DFT results

compound & symmetry & measured & theory & V/N [A^3/atom] \\
\hline
HgV₂O₆ & C2/m & HgV2O6 (Pbca): volume = 11.81 Å³/atom (diffraction) & r2SCAN+rVV10 & 12.0 \\
TaRu₃ & Pm3̄m & - & r2SCAN & 14.5 \\
SiB₁₂C₂ & Cm & - & r2SCAN & 7.6 \\
Sr₃SbBO₃ & P6₃/mmc & - & r2SCAN & 21.1 \\
GeAs & C2/m & - & r2SCAN & 24.9 \\
RaSnO₃ & Pm3̄m & - & r2SCAN+rVV10 & 14.5 \\
TbNiZn & Pnma & - & r2SCAN & 17.5 \\
RbTa2S4 & Pmmn & - & r2SCAN & 23.5 \\
NbGe₂ & I4/mmm & - & r2SCAN & 16.3 \\
La4SnBiON & Pmn21 & - & r2SCAN & 29.5 \\
MgSe & Cmcm & - & r2SCAN & 21.5 \\
Fe₂W₂MoO₁₂ & P2₁/c & - & r2SCAN+U & 16.5 \\